Simulation summary

* NiPdSi2 (space group P2_1, #4), -0.5% biaxial strain parallel to (010): DFT-PBE cell parameter a 4.509 Å, lattice parameter b 4.960 Å, unit cell dimension c 4.677 Å, D_calc 7.032 g/cm^3, avg. NN distance r_NN 2.421 Å, smallest first-neighbour distance of palladium 2.436 Å
* CdBa3F8 (space group Pm-3m, #221): PBE+D3 min. optical phonon freq. at Γ (imag. as negative) -82.23 cm^-1
* cubic Ag2O, -1.5% biaxial strain parallel to (001): DFT-PBEsol (remark: without LO-TO splitting) ω_max(Γ) 577 cm^-1; vs measured: unstrained Ag2O (Pn-3m): highest zone-centre phonon 540 cm⁻¹ (powder, 300 K, far-infrared absorption)
* GaAlSb2 (space group Pmc21): HSE06@PBE theoretical minimum vertical band gap 1.024 eV
* AlBP2 (space group P-4m2, #115): DFT-PBEsol cell volume per atom 15.7 Å3/atom
* InCuPd (space group P3m1, #156), lattice parameters set to AuCuIn values: DFT-PBE avg. NN distance r_NN 2.742 Å, average of the 11 shortest interatomic distances from the Pd site 2.965 Å
* VTiW2S8 (space group Cmm2, #35): PET-OMAD-S (machine-learned potential) B_0 117 GPa
* Zr2Hf2C3N (space group R3m, #160), +1.5% [0001] uniaxial strain, lateral dimensions fixed: DFT (r2SCAN) average DOS within approximately ±0.2 eV of the Fermi level 0.151 states/eV per atom
* IrMgP2 (space group R3m, #160): MACE-MPA-0 (machine-learned potential) (remark: doubtful: it relaxed to a cell whose proportions differ from the given one's by over 8%) cell volume per atom 20.5 Å3/atom
* AlSc3N4 (space group Cmmm, #65): r2SCAN+SOC min. optical phonon freq. at Γ (imag. as negative) 180.0 cm^-1
* Ni3Fe5 (space group Cmmm, #65), -2.4% biaxial strain parallel to (100): DFT (LDA) net spin moment 0.98 μB per atom; vs measured: unstrained Fe0.625Ni0.375 (alloy): saturation moment per atom 1.914 μB (2 K, mean moment, mainly fcc)
* VCa3O4 (space group Pm-3m, #221): DFT-PBEsol cell volume per atom 12.4 Å3/atom
* GaAl3Sb2As2 (space group Pm), +1% uniaxial strain along [010]: DFT-PBEsol (remark: without LO-TO splitting) ω_max(Γ) 347 cm^-1
* Pb6S5Se (space group P-6m2, #187): LAK (remark: doubtful: it includes the strain energy of another functional's geometry) formation energy -0.68 eV/atom
* HgCd2STe2 (space group Imm2, #44), +1.6% [001] uniaxial strain, lateral dimensions fixed: DFT (r2SCAN) avg. NN distance r_NN 2.726 Å, smallest first-neighbour distance of tellurium 2.828 Å, maximum first-shell bond length around tellurium 2.837 Å
* CrLiAsI (space group P3m1, #156): HSEsol theoretical bandgap energy 0.52 eV
* Sr5Cl2Br8 (space group P4/n, #85): HSE06@PBE theoretical bandgap energy 5.83 eV
* LiCaMg2 (space group P4/mmm), +1.2% biaxial strain in the (001) plane: MACE-MPA-0 (machine-learned potential) (remark: without LO-TO splitting) ω_max(Γ) 291 cm^-1
* Al2NiTa (space group Fm-3m, #225): MACE-MPA-0 (machine-learned potential) B_0 151 GPa
* spinel Cr2MnO4: DFT-PBEsol net spin moment 0.14 μB per atom; vs measured: saturation moment per atom 0.1714 μB (net low-temperature moment based on neutron diffraction)
* AuCoNbY (space group Amm2, #38), external pressure of 12 GPa: LDA (VWN) average Fermi velocity 3.344 10⁵ m/s
* HfS2, sheet, strained +1.5% along both in-plane axes: PET-OMat-S (machine-learned potential) min. optical phonon freq. at Γ (imag. as negative) 118.2 cm^-1
* chalcopyrite InLiS2: PET-OMat-S (machine-learned potential) min. optical phonon freq. at Γ (imag. as negative) 88.33 cm^-1
* orthorhombic RuSrO3, -3% [001] uniaxial strain, lateral dimensions fixed: DFT-PBE average DOS within approximately ±0.4 eV of the Fermi level 0.809 states/eV per atom